Computed values

DD-r2SCANH gives Ca substituting for Ba in NaBaCoH6 (F-43m) (1 in 4) a calculated width of the largest electronic gap close to EF of 5.845 eV and a calculated highest occupied to lowest unoccupied eigenvalue gap of 5.845 eV.
HSE06 predicts that a neutral vacant Zn site in a sheet of Zn2CdSe3 (36-atom cell) has a calculated width of the largest electronic gap close to EF of 3.075 eV.
PBEsol gives Sn replacing As in chalcopyrite magnesium silicon arsenide (1 in 32) (remark: doubtful) a calculated width of the largest electronic gap close to EF of 0.435 eV. Measurements on undoped MgSiAs2 (I-42d) find an optical gap of 1.83 eV (at an unstated temperature).
HSE06 gives Si (elemental silicon) (remark: doubtful: the k-mesh, or the interpolation on it, may be too coarse) a calculated width of the largest electronic gap close to EF of 1.305 eV and a calculated highest occupied to lowest unoccupied eigenvalue gap of 1.305 eV. Experimentally, it has a band gap of 1.12 eV (cubic, 298 K).
HSE06 predicts that Al replacing In (next to 2 P and 2 Sb) in In5PAs2Sb2 (#44) (20% Al) has a calculated width of the largest electronic gap close to EF of 0.636 eV and a calculated highest occupied to lowest unoccupied eigenvalue gap of 0.636 eV.
HSE06 predicts that Tl3AgTe2 (#14) has a calculated width of the largest electronic gap close to EF of 1.056 eV and a calculated highest occupied to lowest unoccupied eigenvalue gap of 1.056 eV.
r2SCAN predicts that Ag replacing Cd (site 1 of 3) in Cd5S3Se2 (#5) (1 in 15) has a calculated width of the largest electronic gap close to EF of 1.194 eV and a calculated highest occupied to lowest unoccupied eigenvalue gap of 0.000 eV.
r2SCAN predicts that Sb replacing Te (site 3 of 4) in ZnCd5S2Te4 (#1) (1 in 8) has a calculated width of the largest electronic gap close to EF of 0.487 eV and a calculated highest occupied to lowest unoccupied eigenvalue gap of 0.000 eV.